[an estimate of Ce³⁺'s light (PBEsol ΔSCF and a learned potential's force constants, scaled to measurement)] cubic B6Ba8N12Zn (space group Fd-3m, cubic) (remark: in a strongly distorted host): estimated Ce³⁺ 5d→4f emission energy = 2.09 eV
[an estimate of Ce³⁺'s light (PBEsol ΔSCF and a learned potential's force constants, scaled to measurement)] γ-Ca2SiO4 (space group Pnma): estimated Ce³⁺ 5d→4f emission energy = 2.44 eV
[an estimate of Ce³⁺'s light (r²SCAN+U ΔSCF and a learned potential's force constants, scaled to measurement)] eringaite (Ca3O12Sc2Si3): estimated Ce³⁺ 5d→4f emission energy = 2.37 eV
[an estimate of Ce³⁺'s light (r²SCAN+U ΔSCF and a learned potential's force constants, scaled to measurement)] monoclinic Ba2P2Se6 (space group P21/c, monoclinic): estimated Ce³⁺ 5d→4f emission energy = 2.80 eV
[an estimate of Ce³⁺'s light (r²SCAN+U ΔSCF and a learned potential's force constants, scaled to measurement)] tetragonal O5SiSr3 (space group P4/ncc, tetragonal): estimated Ce³⁺ 5d→4f emission energy = 2.68 eV
[an estimate of Ce³⁺'s light (PBEsol ΔSCF and a learned potential's force constants, scaled to measurement)] tetragonal GdH3Lu2O3 (space group I-4m2, tetragonal): estimated Ce³⁺ 5d→4f emission energy = 2.09 eV
[an estimate of Ce³⁺'s light (r²SCAN+U ΔSCF and a learned potential's force constants, scaled to measurement)] Ba2LaBO5 (space group I4/mcm) (remark: in a strongly distorted host): estimated Ce³⁺ 5d→4f emission energy = 2.65 eV
[an estimate of Ce³⁺'s light (PBEsol ΔSCF and a learned potential's force constants, scaled to measurement)] monoclinic GdI4Na (space group P2/c, monoclinic): estimated Ce³⁺ 5d→4f emission energy = 3.21 eV
[an estimate of Ce³⁺'s light (PBEsol ΔSCF and a learned potential's force constants, scaled to measurement)] LiGdCl4 (space group I41/a): estimated Ce³⁺ 5d→4f emission energy = 3.54 eV
[an estimate of Ce³⁺'s light (r²SCAN+U ΔSCF and a learned potential's force constants, scaled to measurement)] BaInI3 (space group Pnma): estimated Ce³⁺ 5d→4f emission energy = 2.78 eV
[an estimate of Ce³⁺'s light (PBEsol ΔSCF and a learned potential's force constants, scaled to measurement)] monoclinic Ca2Lu2O9Si2 (space group P21/c, monoclinic): estimated Ce³⁺ 5d→4f emission energy = 3.49 eV
[an estimate of Ce³⁺'s light (PBEsol ΔSCF and a learned potential's force constants, scaled to measurement)] BaLaYSiO3N2 (space group Fmmm): estimated Ce³⁺ 5d→4f emission energy = 1.96 eV
[an estimate of Ce³⁺'s light (PBEsol ΔSCF and a learned potential's force constants, scaled to measurement)] trigonal BaC2CaO6 (space group P321, trigonal): estimated Ce³⁺ 5d→4f emission energy = 3.19 eV
[an estimate of Ce³⁺'s light (r²SCAN+U ΔSCF and a learned potential's force constants, scaled to measurement)] γ-Y2Si2O7 (space group P21/c): estimated Ce³⁺ 5d→4f emission energy = 3.36 eV
[an estimate of Ce³⁺'s light (r²SCAN+U ΔSCF and a learned potential's force constants, scaled to measurement)] monoclinic Ba3Ca3Li8N12Si4 (space group P2, monoclinic): estimated Ce³⁺ 5d→4f emission energy = 1.80 eV
[an estimate of Ce³⁺'s light (PBEsol ΔSCF and a learned potential's force constants, scaled to measurement)] rhombohedral GdKO2 (space group R-3m, rhombohedral): estimated Ce³⁺ 5d→4f emission energy = 2.27 eV